First-principles data

Calculations on BaS2 (I4/mmm) with GGA-PBE (remark: without LO-TO splitting) yield an ω_max(Γ) of 473 cm^-1. Experimentally, BaS2 (C2/c) has a highest zone-centre phonon of 474 cm⁻¹ (nanostructure, Raman).

Calculations on Sn2Cu3Ag3 (Pm) (+0.8% uniaxial deformation along [001]) with PET-OMat-S (machine-learned potential) yield an energy difference ΔE with respect to the unstrained lattice of 0.162 meV per atom and a uniaxial stress (+ tensile, − compressive) of 0.368 GPa.

With GGA-PBE, we obtain for HfVSe4 (R-3m) (remark: doubtful) a density of states within about 0.2 eV of the Fermi energy of 0.340 states/eV per atom and a near-E_F spin polarization of 53.76 %.

Calculations on Ge2SbAlSe5 (P3m1) (under biaxial strain of +1.6% in the (0001) plane) with rev-vdW-DF2 yield a mean atomic volume of 23.8 A^3/atom.

Calculations on W3NbC2N2 (Pmm2) (under biaxial strain of -2% in the (001) plane) with PET-OMat-S (machine-learned potential) yield a mean atomic volume of 10.4 A^3/atom.

With GGA-PBEsol, we obtain for Sn2Ba3 (P4_32_12) (+0.5% uniaxial deformation along [001]) (remark: doubtful: the k-points may have missed a band edge, or a crossing of bands) a computed bandgap of 0.43 eV.

With GGA-PBEsol, we obtain for RuNiAl2 (Fm-3m) a mean atomic volume of 12.5 A^3/atom.

With PW91, we obtain for a sheet of MoS2 (+1.6% uniaxial strain in its plane, at right angles to a shortest lattice vector, other dimensions held) a computed bandgap of 1.48 eV.